DFT results

Compound	Symmetry	System	Method	Remark	Result	experimental value
Ba₂GeS₃	C2/c	-	HSE03	-	photon energy at which the absorption coefficient reaches 10 μm⁻¹ 3.329 eV; reflectivity at 589 nm 20.44 %; real part of the complex refractive index at 589 nm 2.650; extinction coefficient at 589 nm 0.000; extinction coefficient at 193 nm 1.243	-
C6Cl2N4S2	P21/c	-	HSE06+D3	-	shortest bond length from S to its first coordination sphere 1.578 angstrom; largest S–ligand distance in the first coordination shell 1.581 angstrom	-
MgSnS2	Pmmm	-	PET-OMat-S (machine-learned potential)	-	Voigt–Reuss–Hill shear modulus 30.45 GPa; VRH-averaged elastic modulus E 78.40 GPa; Poisson's ratio νH in the Hill approximation 0.287; isotropic aggregate VP 5.064 km s⁻¹; S-wave velocity of the polycrystalline material 2.766 km s⁻¹; ΘD (elastic) 329.7 K	-
Ag₂S₃SeSnSr	P1	-	PET-OMat-S (machine-learned potential)	without LO-TO splitting	highest-frequency Γ mode without LO–TO splitting 323 1/cm	-
AlB2-type chromium diboride	P6/mmm	-	PET-OMat-S (machine-learned potential)	-	volume 7.6 A^3/atom	volume = 7.82 Å³/atom (diffraction)
FGeH₃	P2₁/c	-	rMS-RPBEl	doubtful: it includes the strain energy of another functional's geometry	heat of formation -0.48 eV per atom	-
BiInS₂	C2/m	-	DFT (PBEsol)	-	heat of formation -0.45 eV per atom	-
Fe2O3	Ia-3	-	PBEsol+SOC	-	net magnetization 1.54 μB per atom	Fe2O3 (γ (maghemite), cubic): saturation moment per atom = 0.48 μB
CuO₈Zn₇	P4/mmm	-2% biaxial strain in the (110) plane	r2SCAN meta-GGA	-	volume 9.5 A^3/atom	-
O₃SSi₂	C2	C2 order with 38% unlike pairs	DFT (PBEsol)	-	relative energy vs. the C2 ordering with 54% heteroatomic pairs -19.58 meV atom⁻¹	-
CsRb2MnO4	I-42m	at 0.5 GPa	DFT-LDA	-	net magnetization 0.25 μB per atom	-
germanium disulfide	P4₂/nmc	+1% uniaxial strain along [001]	rVV10	-	strain energy per atom 0.134 meV atom⁻¹; uniaxial stress (tension positive) 0.268 GPa	-
AuSbSn	P3m1	-	DFT (PBEsol)	-	compression modulus 63 GPa	-
Au₂CdGeSe₄	Amm2	-	DFT (PBEsol)	-	heat of formation -0.10 eV per atom	-
AuBaCdGe₂	I-4m2	-	MACE-MPA-0 (machine-learned potential)	-	heat of formation -0.43 eV per atom	-
LaRhGa4Si2	P4/mmm	-	PET-MAD-S 1.6 (machine-learned potential)	-	compression modulus 95 GPa	-